{"compound": "gamma-GaSe", "system": "Cl_{Se} (site 1 of 2), 1-in-14 doping, with -1% equibiaxial strain parallel to (0001)", "method": "PBE+D3(BJ)", "calculated largest spacing between adjacent energy levels near the Fermi level [eV]": 1.011, "calculated E_LUMO − E_HOMO [eV]": 0.000, "lab value": "undoped GaSe (R3m): band gap 2.1 eV (Photoluminescence)"}
{"compound": "MgZn3O4", "space_group": "P3m1, No. 156", "system": "(11-20) face, d_slab = 8.2 Å", "method": "PBE", "EA [eV]": 4.2}
{"compound": "In", "system": "(001) film, about 7 Å thick", "method": "r2SCAN", "workfunction [eV]": 4.3}
{"compound": "Cs2P3", "space_group": "Fmmm, No. 69", "system": "K_{Cs} (10-fold site), 1/12 substitution", "method": "PBEsol", "substitutional energy [eV]": 0.3}
{"compound": "BaZrTe6", "space_group": "Amm2, No. 38", "system": "2D slab, 1-layer", "method": "PBE+D3(BJ)", "cleaving energy [J/m²]": 0.5}
{"compound": "LiAlO2", "space_group": "P41212", "system": "(001) surface, 7.8 Å film", "method": "HSE06@PBE", "calculated VBM–CBM gap [eV]": 5.5}
{"compound": "Ti2Fe4SnC", "space_group": "P4/mmm, No. 123", "method": "RPBE", "density of states within about 0.4 eV of the Fermi energy [states/eV per atom]": 0.518}
{"compound": "Cd4SeS3", "space_group": "P-43m, No. 215", "method": "PET-MAD-S 1.6 (machine-learned potential)", "G_VRH [GPa]": 14.60, "aggregate Young's modulus Y (VRH) [GPa]": 40.38, "alloy formation enthalpy from the F-43m parent compounds CdSe and CdS [meV atom⁻¹]": 3.357, "isotropic Poisson ratio (VRH)": 0.383, "longitudinal wave velocity of the polycrystalline aggregate [km/s]": 3.944, "isotropic aggregate V_S [km/s]": 1.717}
{"compound": "InGa4As3Sb2", "space_group": "Cm", "system": "(010) surface, 4.2 Å film", "method": "PET-OMAD-S (machine-learned potential)", "surface energy [J/m²]": 0.5}
{"compound": "MgPbO2", "space_group": "P4mm", "system": "neutral Pb vacancy (site 1 of 3), 24-atom cell, from the pure elements", "method": "PET-MAD-S 1.6 (machine-learned potential)", "remark": "doubtful: it includes the strain energy of another functional's geometry", "defect formation enthalpy ΔH_f [eV]": 3.8}
{"compound": "Sr2HfTiO6", "space_group": "I4/m, No. 87", "system": "F_{O} (6-fold site), 1/18 substitution", "method": "SevenNet-0+D3(BJ) (machine-learned potential)", "substitutional energy [eV]": 0.2}
{"compound": "AlGa2N3", "space_group": "Imm2, No. 44", "system": "(100) face, d_slab = 7.9 Å", "method": "PBE+D3(BJ)", "remark": "doubtful: it includes the strain energy of another functional's geometry", "surface energy [J/m²]": 2.4}
{"compound": "spinel ZnCo2S4", "system": "neutral S_{Co}, 28-atom cell, chemical potentials of the pure elements", "method": "PBE", "defect formation enthalpy ΔH_f [eV]": 3.2}
{"compound": "Cd6S5Te", "space_group": "P1", "method": "BLYP+D3", "m_e* [mₑ]": 0.10}
{"compound": "Mo2AsP", "space_group": "Pmn21", "system": "(100) surface, 5.0 Å film", "method": "PBE", "mean NN distance [Å]": 2.432, "separation of the film's two opposite outermost atomic planes [Å]": 3.674, "shortest nearest-neighbor distance [Å]": 2.350}
{"compound": "Bi4Sb2Te9", "system": "2D slab", "method": "HSE06", "ionization potential [eV]": 5.4}
{"compound": "Si2CGe", "space_group": "R3m, No. 160", "method": "r2SCAN", "density of states within about 0.4 eV of the Fermi energy [states/eV per atom]": 0.157}
{"compound": "ZrRuN2", "space_group": "R-3m", "system": "(11-20) surface, 6.6 Å film", "method": "PBE", "calculated VBM–CBM gap [eV]": 0.0}
{"compound": "Fe3Ni", "space_group": "Fm-3m", "system": "(110) surface, 6.0 Å film", "method": "PBEsol", "density of states within about 0.2 eV of the Fermi energy [states/eV per atom]": 1.052, "spin polarization near the Fermi level [%]": -61.79, "highest spin moment of any atom [μB]": 2.785}
{"compound": "Al", "system": "(111) thin film, about 12 Å thick, with antimony in place of the outermost aluminum", "method": "LDA", "workfunction [eV]": 4.3}
{"compound": "GaAl3PSb3", "space_group": "Cm, No. 8", "method": "PBEsol", "formation enthalpy [eV per atom]": -0.2}
{"compound": "1T-HfSe2", "system": "2D slab, 1-layer", "method": "LDA", "EA [eV]": 5.2}
{"compound": "Te5Se", "space_group": "C2", "method": "PBE+D3(BJ)", "highest zone-center phonon frequency of the computed cell [cm^-1]": 148.3, "enthalpy of mixing ΔH_mix with respect to pure P3121 tellurium and P3121 selenium [meV atom⁻¹]": -2.724}
{"compound": "NbFeCoSi", "space_group": "F-43m, No. 216", "method": "PBE", "net spin moment [μB per atom]": 0.5}